* Mn₂PtNi in No. 123: LDA (remark: not the ground state) electronic density of states near the Fermi level (within about 0.2 eV) 0.935 states/eV per atom, mean magnitude of the group velocity on the Fermi surface 3.334 10⁵ m/s, spin polarisation in the vicinity of the Fermi level -9.63 %, largest local spin magnetic moment μ_spin 3.280 μ_B
* CuBiAsCl in R3m: PBE+D3(BJ) volume 26.6 A^3/atom
* AgAlSeTe in No. 9: revPBE+D3(BJ) calculated E_gap 1.10 eV
* SnO2 in C2221: PET-OMat-S (machine-learned potential) frequency of the lowest Γ-point optical mode (negative values denote imaginary frequencies) -91.89 cm-1
* In₂AlSb₃ in No. 156: PET-OMAD-S (machine-learned potential) volume 32.7 A^3/atom
* HgSO₄ in No. 31: MACE-MPA-0 (machine-learned potential) bulk modulus 48 GPa
* Co₂ZrO₅ in No. 63: PBE+U largest local spin magnetic moment μ_spin 3.080 μ_B
* MoReTe₄ in No. 12, +2.4% axial strain along [010] at fixed cross-section: optB88-vdW electronic density of states near the Fermi level (within about 0.4 eV) 0.425 states/eV per atom
* PbSnCl4 in C2/m: WC conduction-band effective mass 0.78 mₑ
* BrF₃ in No. 36, uniaxial strain ε = +3% along [001]: PBEsol+D3 conduction-band effective mass 1.74 mₑ
* Ga2S2Te in I41md, at 4 GPa: LDA calculated lowest direct bandgap 1.809 eV
* Cu₂GaAlO₄ in No. 10: MACE-MPA-0 (machine-learned potential) volume 10.9 A^3/atom
* ordered Sc₀.₅Ga₀.₅N in No. 156: MACE-MPA-0 (machine-learned potential) volume 13.1 A^3/atom
* ZrBr₃ in No. 193, +1.6% biaxial strain parallel to (112̄0): optB88-vdW (remark: doubtful) electronic density of states near the Fermi level (within about 0.2 eV) 0.423 states/eV per atom
* Sb2Sc5N7 in I-4m2: PW91 electronic density of states near the Fermi level (within about 0.4 eV) 0.207 states/eV per atom
* LaYSc2O6 in R32: SevenNet-0 (machine-learned potential) formation energy per atom -3.51 eV/atom
* Pt4Pd in R-3m, +0.8% biaxial strain in the (0001) plane: EAM (force field) volume 15.0 A^3/atom
* ZnCr₂O₄ in No. 141: rigid-ion Morse (force field) (remark: doubtful) volume 10.4 A^3/atom; vs expt.: ZnCr2O4 (Fd-3m): volume = 10.32 Å³/atom (298 K, diffraction)
* BaSrHfGeO₆ in No. 216: GGA-PBEsol modulus of rigidity (Hill average) 108.1 GPa, E_Hill 270.0 GPa, stiffness matrix element C11 315.6 GPa, stiffness matrix element C12 111.6 GPa, stiffness matrix element C44 112.3 GPa
* ZnSiN₂ in No. 160: LDA (remark: doubtful) low-frequency dielectric constant 10.3
* Cu3PAs in Pmm2: LDA calculated E_gap 0.00 eV
* HfSi₅N₈ in No. 82: GGA-PBE conduction-band effective mass 0.46 mₑ
* HfCoSi in F-43m: SevenNet-0 (machine-learned potential) (remark: without LO-TO splitting) highest Γ-point phonon frequency 269 cm-1
* CdIn in No. 65: GGA-PBE a-axis lattice constant 4.469 Å, lattice constant b 14.17 Å, unit-cell parameter c 4.807 Å, volumetric mass density 7.435 g/cm^3, mean nearest-neighbour distance 3.230 Å, minimum In–neighbor distance d_min 3.234 Å
* Sr₂ZrPbO₆ in No. 123, cell parameters taken from Sr₂ZrTiO₆: LDA mean nearest-neighbour distance 2.143 Å, Pb-site bond length averaged over the 6 nearest neighbours 2.010 Å
* Fe₇Ni in No. 12, uniaxial strain ε = -0.8% along [100]: EAM (force field) volume 11.4 A^3/atom
* LuZrNO2 in Pmma: GGA-PBEsol conduction-band effective mass 0.29 mₑ
* YGa₂N₃ in No. 15, cell parameters taken from YSc₂N₃: r²SCAN mean nearest-neighbour distance 2.158 Å, Ga-site bond length averaged over the 6 nearest neighbours 2.286 Å
* Na₃PaF₈ in No. 139, uniaxial strain ε = +1.2% along [001]: GGA-PBEsol volume 13.6 A^3/atom; vs expt.: unstrained Na3PaF8 (I4/mmm): volume = 13.79 Å³/atom (diffraction)
* RhCoAl2 in P4/mmm: MACE-MPA-0 (machine-learned potential) bulk modulus 196 GPa
* HfSn₃O₈ in No. 10: GGA-PBE volume 12.6 A^3/atom
* ZrC₂ in No. 141: MACE-MPA-0 (machine-learned potential) (remark: doubtful: it relaxed to a cell whose proportions differ from the given one's by over 8%) volume 16.0 A^3/atom